Calculated properties

We ran PET-OMat-S (machine-learned potential) on HfGeSi₄N₈ (space group I-4) (remark: doubtful: the cell and its end members may not have kept one structure) and found that its enthalpy of mixing ΔH_mix from the I-42d end members GeSi₂N₄ and HfSi₂N₄ is 55.65 meV per atom.
We ran DFT (r2SCAN) on Sn₃Si₂Ge₁₁ (space group Pm) and found that its enthalpy of mixing ΔH_mix from the Pm end members Sn₅Ge₁₁ and Si₅Ge₁₁ is 13.25 meV per atom.
We ran PET-MAD-S 1.6 (machine-learned potential) on the (10-10) surface of wurtzite CdS (space group P63mc) (14.6 Å film) and found that its surface energy per unit area is 0.4 J/m2.
When Na3PS4 (P-421c) is measured, a = 6.959, c = 7.083 Å (300 K, diffraction). When Na3PS4 (cubic, I-43m) is measured, the density is 2.2 g/cm³ (approximate value). We ran DFT (PBE) on tetragonal sodium thiophosphate (space group P-42₁c) and found that its lattice parameter a is 7.004 Å, its c-axis length is 7.150 Å, its density is 2.161 g/cm^3, its mean nearest-neighbour distance is 2.370 Å and its average distance from P to its 4 nearest neighbors is 2.068 Å.